Formula & Space group & Case & Method & Remark & Result & measured \\
\hline
tetragonal Cd₃SSe₂ & I-4m2 & - & Stillinger-Weber (force field) & - & frequency of the lowest Γ-point optical mode (negative values denote imaginary frequencies) 87.55 cm-1 & - \\
trigonal MgCu₂S₂ (magnesium copper sulfide) & P-3m1 & - & DD-RSH-CAM & - & calculated energy gap 2.47 eV & - \\
trigonal NiAuAl₂ intermetallic & P3m1 & - & optB88-vdW & - & volume 15.3 Å³/atom & - \\
tetragonal Ti₃Rh₅ intermetallic & P4/mmm & - & SevenNet-l3i5 (machine-learned potential) & doubtful: it relaxed to a cell whose proportions differ from the given one's by over 8% & elastic stiffness coefficient c44 52.67 GPa; polycrystalline Poisson's ratio ν (Hill average) 0.386; aggregate compressional wave velocity VP 4.674 km/s; S-wave velocity of the polycrystalline material 2.018 km/s; Debye temperature from elastic constants 276.0 K & - \\
HgZnTe2 & P3m1 & - & PET-OMAD-S (machine-learned potential) & - & volume 31.3 Å³/atom & - \\
La2NiC2 & I4/mmm & - & DFT-r2SCAN & - & E_f -0.15 eV/atom & - \\
tetragonal potassium oxide (K₂O) & P4₂/mnm & - & DFT-PBEsol & - & effective mass of electrons 0.37 m0 & - \\
monoclinic Ba₂ClN₂ & C2/c & - & PET-OMAD-S (machine-learned potential) & - & volume 22.8 Å³/atom & - \\
orthorhombic SrIr₂B₂ (strontium iridium boride) & Fddd & - & DFT (LDA) & - & volume 14.9 Å³/atom & volume 15.19 Å³/atom (diffraction) \\
monoclinic Br₂O₂Sr₂Zn & C2/m & biaxially strained by -1% in the (100) plane & DFT-PBEsol & - & frequency of the lowest Γ-point optical mode (negative values denote imaginary frequencies) 62.79 cm-1; direction-averaged optical dielectric constant 3.914; direction-averaged n(0) 1.978 & - \\
monoclinic Cd₂HgSe₂Te & Cm & - & DFT-PBEsol & - & volume 30.2 Å³/atom & - \\
orthorhombic BrCl₅CsTiTl & Imm2 & - & SevenNet-0 (machine-learned potential) & - & Hill shear modulus 2.78 GPa; VRH Young's modulus 7.50 GPa; polycrystalline Poisson's ratio ν (Hill average) 0.350; aggregate compressional wave velocity VP 1.819 km/s; S-wave velocity of the polycrystalline material 0.874 km/s; Debye temperature from elastic constants 91.60 K & - \\
InGa4AsN3Sb & Cm & - & DFT-PBEsol & - & volume 16.7 Å³/atom & - \\
tetragonal MgTi₂Rh₃ intermetallic & P4/mmm & - & HISS & without LO-TO splitting & highest optical phonon frequency at Γ 341 cm-1 & - \\
BaAuAlGe2 & I4mm & - & DFT-r2SCAN & - & 300 K lattice-scattering resistivity in the basal plane 12.75 μΩ·cm; phonon-limited resistivity along the c axis at 300 K 25.24 μΩ·cm; dimensionless electron–phonon coupling λel-ph 0.396; mean free path of electrons at 300 K 10.61 nm & - \\
monoclinic BrC₂LiN₂ & C2/m & - & PET-MAD-S 1.6 (machine-learned potential) & - & volume 17.8 Å³/atom & - \\
triclinic Br₅CdClRbY & P1 & - & DFT-HSE06 & - & calculated energy gap 4.60 eV & - \\
Mg4Zn4S5Se3 & P3m1 & - & SCAN+rVV10 & - & calculated energy gap 2.15 eV & - \\
orthorhombic CdMgSSe & Pmm2 & - & DFT-r2SCAN & - & volume 25.7 Å³/atom & - \\
tetragonal Ba₂GaO₄ (barium gallium oxide) & I4/mmm & - & DFT-PBEsol & - & bulk modulus B0 98 GPa & - \\
trigonal PtS₃SeTi & P3m1 & biaxially strained by +1.6% in the (0001) plane & HSE06+D3(BJ) & - & calculated minimum direct band gap 0.568 eV & - \\
orthorhombic Al₂B₂GaN₅ & Imm2 & - & DFT-r2SCAN & - & frequency of the lowest Γ-point optical mode (negative values denote imaginary frequencies) 186.7 cm-1 & - \\
monoclinic Pd₅Zn intermetallic & C2/m & - & r2SCAN+D3(BJ)-ATM+SOC & - & volume 14.5 Å³/atom & - \\
trigonal Ge₃S₂Se₂Te₂ & P3m1 & - & vdW-DF3-opt1 & - & volume 22.7 Å³/atom & - \\
monoclinic K₂CdBr₄ (potassium cadmium bromide) & C2/m & - & DFT (LDA) & doubtful: it relaxed to a cell whose proportions differ from the given one's by over 8% & E_f -1.68 eV/atom & - \\
trigonal Al₃AsSb₂ & P3m1 & pressurized to 0.5 GPa & PET-OMat-S (machine-learned potential) & - & volume 27.7 Å³/atom & - \\
monoclinic InAl₃O₆ (indium aluminum oxide) & Cm & - & DFT-r2SCAN & - & orientationally averaged effective hole mass (harmonic average) 2.996 m0 & - \\
tetragonal SrZnW₂O₈ (strontium zinc tungsten oxide) & I-4 & - & r2SCAN-L & - & E_f -2.32 eV/atom & - \\
monoclinic Sr₂HfPtO₆ (strontium hafnium platinum oxide) & C2/m & biaxially strained by +3% in the (001) plane & DFT-PBEsol & - & static dielectric constant κ 23.6 & - \\
h-MgO & P63/mmc & - & r2SCAN0 & - & calculated energy gap 6.19 eV & MgO (Fm-3m): band gap 7.8 eV (direct) \\
rhombohedral As₂S₃Sb₂ & R-3m & - & HSE06+D3(BJ) & - & electronic DOS in a window of about ±0.2 eV centered on the Fermi energy 0.077 states/eV per atom & - \\
monoclinic As₂H₂K₃RbZn₂ & Pm & uniaxial strain ε = -1.2% along [001] & DFT-PBEsol & - & strain energy per atom 0.243 meV atom⁻¹; stress along the uniaxial loading direction (positive for tension) -0.251 GPa & - \\